Calculated properties

## hexagonal LiO in P63/mmc, -3% biaxial strain in the (10-10) plane
QSGW results
calculated band gap: 7.65 eV
lab value: unstrained LiO (P63/mmc): optical gap 3.0 eV (powder, 295 K, UV/Vis diffuse reflectance)

## MnFeGe in Pmmn, No. 59, at 4 GPa
PBEsol+DMFT results
calculated band gap: 0.00 eV

## CsK₂RhO₂ in I4/mmm, No. 139, +1% biaxial strain in the (001) plane
DFT (PBEsol) results
calculated band gap: 0.85 eV

## Pt8Al in I4/mmm, -1% uniaxial strain along [001]
OFR2 results
calculated band gap: 0.00 eV

## Ag₄TeF₂ in I4/mmm, No. 139
rev-vdW-DF2 results
calculated band gap: 1.30 eV

## C₁₀H₈N₆ in P2₁, No. 4, at 1 GPa
HISS results
calculated band gap: 5.18 eV

## Ag2AlFeCl6I2 in P1, spins ferromagnetic
hybrid DFT (HSE06) results
calculated band gap: 2.42 eV

## Hf₃FeRh₂ in P4/mmm, No. 123, +1.2% biaxial strain in the (001) plane
PBEsol+DMFT results
calculated band gap: 0.00 eV